A15 Nb3Si: calculated and measured properties

### Debye temperature
| source | value | notes |
|---|---|---|
| PBE | 412.8 K | calculated |
| PBEsol | 447.4 K | calculated |
| r2SCAN | 414 K | calculated |
| PW91 | 420.3 K | calculated |
| PET-OMat-S (machine-learned potential) | 361.8 K | calculated |
| SevenNet-l3i5 (machine-learned potential) | 432.4 K | calculated |
| lab | 310 K | A15 |

### Lattice constant a
| source | value | notes |
|---|---|---|
| PBEsol | 5.059 Å | calculated |
| r2SCAN | 5.096 Å | calculated |
| PBE | 5.11 Å | calculated |
| lab | 5.091 Å | A15 |
| lab | 5.12 Å | A15, metastable, made by explosive compression |

### Band gap
| source | value | notes |
|---|---|---|
| PBE | 0.00 eV | calculated |
| r²SCAN+D3(BJ)-ATM+SOC | 0.00 eV | calculated |
| TM | 0.00 eV | calculated |
| SCAN | 0.00 eV | calculated |
| TPSS | 0.00 eV | calculated |
| LDA | 0.00 eV | calculated |
| HSE12 | 0.00 eV | calculated |
| rev-vdW-DF2 | 0.00 eV | calculated |
| HSE06 | 0.00 eV | calculated |
| OFR2 | 0.00 eV | calculated |
| PBEsol | 0.00 eV | calculated |
| r2SCAN | 0.00 eV | calculated |
| MVS | 0.00 eV | calculated |
| MN15-L | 0.00 eV | calculated |
| lab | 0 eV | a metal, no gap |